Simulation summary

## β1-NiZn, (110) facet, 7.5 Å thick
DFT (r2SCAN) results
density of states within about 0.2 eV of the Fermi energy: 0.484 states/eV per atom

## WMoO5 (Amm2), (010) surface, 3.7 Å film
DFT (r2SCAN) results
density of states within about 0.2 eV of the Fermi energy: 0.342 states/eV per atom

## tetragonal AgNiAl (#107), (110) facet, 6.4 Å thick
DFT (PBE) results
density of states within about 0.2 eV of the Fermi energy: 0.405 states/eV per atom

## trigonal Cu5Zn (#164)
BLYP results
density of states within about 0.2 eV of the Fermi energy: 0.282 states/eV per atom

## monoclinic Bi3Sb (#8), (010) facet, 4.5 Å thick
DFT (PBEsol) results
density of states within about 0.2 eV of the Fermi energy: 0.335 states/eV per atom

## cubic Fe (#225)
DFT (PBEsol) results
remark: doubtful
density of states within about 0.2 eV of the Fermi energy: 1.627 states/eV per atom
mean magnitude of the group velocity on the Fermi surface: 3.761 10⁵ m/s

## γ-TiAl, (110) facet, 12.0 Å thick
DFT-LDA results
density of states within about 0.2 eV of the Fermi energy: 0.857 states/eV per atom

## LiMnAs (P4/nmm), (100) surface, 7.6 Å film
DFT (r2SCAN) results
remark: not the ground state
density of states within about 0.2 eV of the Fermi energy: 0.606 states/eV per atom
spin polarisation near the Fermi level: 18.27 %
maximum spin magnetic moment on a single atom: 3.563 μ_B

## rhombohedral AuFeSe2 (#160), (11-20) facet, 4.1 Å thick
DFT (PBE) results
density of states within about 0.2 eV of the Fermi energy: 1.088 states/eV per atom
spin polarisation near the Fermi level: 0.77 %
maximum spin magnetic moment on a single atom: 3.182 μ_B

## monoclinic WMoSi4 (#12)
DFT (r2SCAN) results
density of states within about 0.2 eV of the Fermi energy: 0.073 states/eV per atom

## tetragonal MoCrAl (#107)
DFT (r2SCAN) results
remark: doubtful
density of states within about 0.2 eV of the Fermi energy: 0.814 states/eV per atom
mean magnitude of the group velocity on the Fermi surface: 3.103 10⁵ m/s

## HfVGe, slab model of the (001) surface, ~7 Å thick, indexed on the ordered crystal's axes, outermost Ge replaced by Ga
MS2 results
density of states within about 0.2 eV of the Fermi energy: 0.557 states/eV per atom

## auricupride (AuCu3)
PBEsol+D3 results
density of states within about 0.2 eV of the Fermi energy: 0.291 states/eV per atom
mean magnitude of the group velocity on the Fermi surface: 8.527 10⁵ m/s

## monoclinic ZrTa4C5 (#12), (100) facet, 18.3 Å thick
DFT (r2SCAN) results
density of states within about 0.2 eV of the Fermi energy: 0.302 states/eV per atom

## trigonal PtSeTe (#156)
DFT (PBEsol) results
density of states within about 0.2 eV of the Fermi energy: 0.339 states/eV per atom
mean magnitude of the group velocity on the Fermi surface: 5.210 10⁵ m/s

## cubic Co (#225)
DFT (PBE) results
density of states within about 0.2 eV of the Fermi energy: 1.118 states/eV per atom
mean magnitude of the group velocity on the Fermi surface: 3.852 10⁵ m/s
spin polarisation near the Fermi level: -73.42 %
maximum spin magnetic moment on a single atom: 1.702 μ_B
expt.: Co (cubic close-packed (fcc), nanocrystalline, Fm-3m): ordered moment 1.8 μB (film, 21.6 nm, for Co, 300 K, SQUID magnetometry)

## tetragonal Fe2As (P4/nmm)
DFT (r2SCAN) results
density of states within about 0.2 eV of the Fermi energy: 0.670 states/eV per atom
spin polarisation near the Fermi level: -37.42 %
maximum spin magnetic moment on a single atom: 2.906 μ_B
expt.: ordered moment 1.28 μB (for Fe, neutron diffraction)

## orthorhombic WOS (#65), (100) facet, 10.4 Å thick
PW91 results
density of states within about 0.2 eV of the Fermi energy: 0.674 states/eV per atom

## rhombohedral Hg2AsI (#160), (11-20) facet, 8.9 Å thick
AM05 results
remark: doubtful
density of states within about 0.2 eV of the Fermi energy: 0.456 states/eV per atom

## tetragonal AgCu (#129), (110) facet, 4.0 Å thick
DFT (PBEsol) results
remark: doubtful: the k-mesh, or the interpolation on it, may be too coarse
density of states within about 0.2 eV of the Fermi energy: 0.276 states/eV per atom

## trigonal PtNiTe2 (#164), (10-10) facet, 10.8 Å thick
optB88-vdW results
density of states within about 0.2 eV of the Fermi energy: 0.642 states/eV per atom

## corundum-type Ti2O3 (R-3c), (0001) surface, 7.0 Å film
DFT (r2SCAN) results
density of states within about 0.2 eV of the Fermi energy: 1.251 states/eV per atom

## MoPt2-type VNi2, (010) facet, 3.6 Å thick
DFT (PBE) results
density of states within about 0.2 eV of the Fermi energy: 1.553 states/eV per atom
spin polarisation near the Fermi level: 2.20 %
maximum spin magnetic moment on a single atom: 1.123 μ_B

## B20 PtAl (P213)
DFT (PBEsol) results
remark: doubtful
density of states within about 0.2 eV of the Fermi energy: 0.166 states/eV per atom

## hexagonal WSiC2 (#186), (11-20) facet, 7.7 Å thick
r2SCAN+SOC results
density of states within about 0.2 eV of the Fermi energy: 0.413 states/eV per atom

## CaF2-type AuIn2, (110) facet, 11.8 Å thick
DFT (r2SCAN) results
density of states within about 0.2 eV of the Fermi energy: 0.384 states/eV per atom

## B20 NiSi (#198), (001) facet, 8.9 Å thick
DFT-LDA results
density of states within about 0.2 eV of the Fermi energy: 0.295 states/eV per atom

## hexagonal RbC8 (#191)
DFT (PBE) results
density of states within about 0.2 eV of the Fermi energy: 0.241 states/eV per atom

## tetragonal Fe2SSe (#99), ultrathin sheet, 3-layer-thick film
rev-vdW-DF2 results
remark: doubtful
density of states within about 0.2 eV of the Fermi energy: 0.626 states/eV per atom

## CV2, slab model of the (10-10) surface, about 10 Å thick, with niobium in place of the outermost vanadium
DFT (PBE) results
density of states within about 0.2 eV of the Fermi energy: 0.731 states/eV per atom
maximum spin magnetic moment on a single atom: 0.000 μ_B

## orthorhombic Mo2C, (010) facet, 12.1 Å thick
optB88-vdW results
density of states within about 0.2 eV of the Fermi energy: 0.666 states/eV per atom

## tetragonal Ru2Al3 (#139), (001) facet, 21.5 Å thick
DFT-LDA results
remark: doubtful
density of states within about 0.2 eV of the Fermi energy: 0.241 states/eV per atom